ordered Ga0.8Al0.2P0.8As0.2 [I-4m2, tetragonal]; GFN1-xTB (tight binding); mean atomic volume: 22 A^3/atom
Zr3PbO8 [C222, orthorhombic]; HSE06; mean atomic volume: 15 A^3/atom
TiO2-II [Pbcn, orthorhombic]; LDA; mean atomic volume: 10 A^3/atom [lab value: TiO2 (P42/mnm): volume = 10.39 Å³/atom (300 K, diffraction)]
ordered In0.5Al0.5BP2 [Pmm2, orthorhombic], pressurized to 10 GPa; r2SCAN; mean atomic volume: 16 A^3/atom